First-principles data

Cd3Zn4Se7 in R3m, #160 | r2SCAN+D4 | calculated electronic band gap: 1.23 eV
La5P4As in Immm | hybrid DFT (HSE06) (remark: doubtful: the gap is so narrow that the bands may be crossed or inverted) | calculated electronic band gap: 0.08 eV
InSbSTe2 in C2/m, #12 | PET-MAD-S 1.6+D3(BJ) (machine-learned potential) | cell volume per atom: 28.9 A^3/atom
Tl2NbIO6 in R3m | DFT (r2SCAN) | static relative permittivity: 19.6
RbBe2F5 in C2, #5, strained +4.5% in shear between [010] and [100] | DFT (PBEsol) | strain energy: 1.733 meV/atom | shear stress σs: 0.857 GPa
CClN in Pmmn, #59, at p = 6 GPa | HSE06+D3 | calculated electronic band gap: 6.30 eV
Cu4SnSiS6 in Cm, #8 | TASK | calculated electronic band gap: 0.94 eV; vs experimental value: Cu2Sn0.5Si0.5S3 (alloy, Cc): band gap = 1.4 eV
ZnHfO3 in R-3 | DFT (PBEsol) | frequency of the lowest Γ-point optical mode (negative values denote imaginary frequencies): 107.3 cm^-1 | mean high-frequency relative permittivity: 4.774 | direction-averaged n(0): 2.185 | birefringence (ne − no): -0.132
phase III KNO3, (10-10) biaxial strain, ε = +0.5% | WC | calculated electronic band gap: 3.05 eV
Ba2PtZn in Amm2, on the lattice of Sr2PtZn | DFT (r2SCAN) | electronic density of states near the Fermi level (within about 0.2 eV): 0.771 states/eV per atom | mean carrier speed at the Fermi energy: 3.489 10⁵ m/s | polarization-averaged intraband plasma energy: 3.504 eV | bulk resistivity × MFP, directional mean: 17.76 10⁻¹⁶ Ω m²
AlBN2 in R3m, #160, at p = 3 GPa | DFT (LDA) | calculated Eg^dir: 3.947 eV
IrAgCu3 in Cm | DFT (r2SCAN) | electronic density of states near the Fermi level (within about 0.2 eV): 0.503 states/eV per atom
GeSn2 in P3m1, #156, ε = +4.5% along [0001], all other strain components zero | SevenNet-0 (machine-learned potential) (remark: without LO-TO splitting) | ω_max(Γ): 194 cm^-1
Cs2Se in Fdd2, #43 | DFT (PBEsol) (remark: without LO-TO splitting) | ω_max(Γ): 99 cm^-1
ZrIrPtNi in Pmmm | hybrid DFT (HSE06) | frequency of the lowest Γ-point optical mode (negative values denote imaginary frequencies): 122.1 cm^-1
anti-NiAs-type NbN | WC | cell volume per atom: 10.6 A^3/atom; vs experimental value: volume = 10.55 Å³/atom (diffraction)